Simulation summary

* tetragonal SnHfSr2O6 (P4/mmm, no. 123), under 5 GPa: MACE-MPA-0+D3(BJ) (machine-learned potential) volume 13.4 Å³/atom
* monoclinic ordered Sn0.25Ge0.5Si0.25O2 (Pm, no. 6): MACE-MPA-0 (machine-learned potential) volume 10.0 Å³/atom
* orthorhombic SnSi5 (Amm2, no. 38): r²SCAN volume 22.3 Å³/atom
* tetragonal NbLi4O4 (I4/m, no. 87), (001)-plane biaxial strain: +1%: GGA-PBEsol volume 10.7 Å³/atom
* α-aluminium: CHGNet 0.3.0 (machine-learned potential) volume 16.5 Å³/atom; vs lab value: volume 16.41 Å³/atom (diffraction)
* monoclinic In6TeSe2S3 (Cm, no. 8): PBE+D3(BJ) volume 28.8 Å³/atom
* BaSrHf2O6 (Pmm2): MACE-MPA-0 (machine-learned potential) volume 14.5 Å³/atom
* monoclinic PtSnS4 (P2/m, no. 10), under 4 GPa: vdW-DF-cx volume 18.6 Å³/atom